When 1T-tin(IV) selenide (P3̄m1, trigonal) is calculated with HSE06+D3, the a-axis length is 3.813 Å, the length of lattice vector c is 6.330 Å, the mass density is 5.763 g/cm³, the ⟨d_NN⟩ is 2.699 Å and the mean interatomic distance between selenium and its 3 nearest neighbouring atoms is 2.699 Å. Experiment gives it a = 3.81, c = 6.14 Å (single crystal) and a density of 6.01 g/cm³ (trigonal). We ran HSE06 on BaSnN2 (I-42d) and found that its a-axis length is 6.088 Å, its length of lattice vector c is 7.948 Å, its mass density is 6.404 g/cm³, its ⟨d_NN⟩ is 2.239 Å and its mean interatomic distance between barium and its 4 nearest neighbouring atoms is 2.739 Å. When NiAs-type SnCu (P6₃/mmc, hexagonal) is calculated with r²SCAN, the a-axis length is 4.143 Å, the length of lattice vector c is 5.004 Å, the mass density is 8.135 g/cm³, the ⟨d_NN⟩ is 2.601 Å and the mean interatomic distance between tin and its 6 nearest neighbouring atoms is 2.700 Å. Experiment gives SnCu (P63/mmc) a = 4.198, c = 5.096 Å (NiAs type). When Ti₆O (P3̄1m, trigonal) is calculated with PBEsol, the a-axis length is 5.050 Å, the length of lattice vector c is 4.691 Å, the mass density is 4.859 g/cm³, the ⟨d_NN⟩ is 2.071 Å and the average nearest-neighbor distance for titanium atoms is 2.071 Å. In experiments on it, a = 5.13, c = 4.74 Å (diffraction). We ran PBEsol on Eu₄Bi₂O (I4/mmm, tetragonal) and found that its a-axis length is 4.820 Å, its length of lattice vector c is 16.72 Å, its mass density is 8.907 g/cm³, its ⟨d_NN⟩ is 2.752 Å and its average nearest-neighbor distance for europium atoms is 2.569 Å. As measured, it has a = 4.954, c = 17.367 Å. When LaNiCu2 (R3m) is calculated with r²SCAN, the a-axis length is 4.154 Å, the length of lattice vector c is 14.40 Å, the mass density is 7.515 g/cm³, the ⟨d_NN⟩ is 2.535 Å and the mean interatomic distance between nickel and its 10 nearest neighbouring atoms is 2.707 Å. We ran HSE06+D3 on a 2D form of Sb₂SSe₂ (parallel-stacked bilayer, Se on top of S) and found that its a-axis length is 3.957 Å, its ⟨d_NN⟩ is 2.786 Å, its thickness excluding van der Waals radii is 16.17 Å and its spacing d between monolayer centers in the bilayer is 9.555 Å. When Fe3Pd4Ni (I4/mmm) is calculated with PBEsol, the a-axis length is 3.772 Å, the length of lattice vector c is 14.68 Å, the mass density is 10.37 g/cm³, the ⟨d_NN⟩ is 2.626 Å and the mean interatomic distance between palladium and its 12 nearest neighbouring atoms is 2.643 Å. When UCuSn (P63/mmc) is calculated with PBEsol, the a-axis length is 4.841 Å, the length of lattice vector c is 5.638 Å, the mass density is 12.20 g/cm³, the ⟨d_NN⟩ is 2.803 Å and the mean interatomic distance between copper and its 11 nearest neighbouring atoms is 2.982 Å. We ran r²SCAN on CrRu₂Zn₂ (I4/mmm, tetragonal) and found that its a-axis length is 2.891 Å, its length of lattice vector c is 15.74 Å, its mass density is 9.718 g/cm³, its ⟨d_NN⟩ is 2.547 Å and its mean interatomic distance between zinc and its 12 nearest neighbouring atoms is 2.710 Å. When Lu3AlO (Pm-3m) is calculated with r²SCAN, the a-axis length is 4.586 Å, the mass density is 9.775 g/cm³, the ⟨d_NN⟩ is 2.483 Å and the mean interatomic distance between oxygen and its 6 nearest neighbouring atoms is 2.293 Å. We ran r²SCAN on MoIr3 (P63/mmc) and found that its a-axis length is 5.512 Å, its length of lattice vector c is 4.396 Å, its mass density is 19.31 g/cm³, its ⟨d_NN⟩ is 2.713 Å and its mean interatomic distance between molybdenum and its 12 nearest neighbouring atoms is 2.736 Å. Measurements on it find a = 5.487, c = 4.385 Å (polycrystal, X-ray powder diffraction).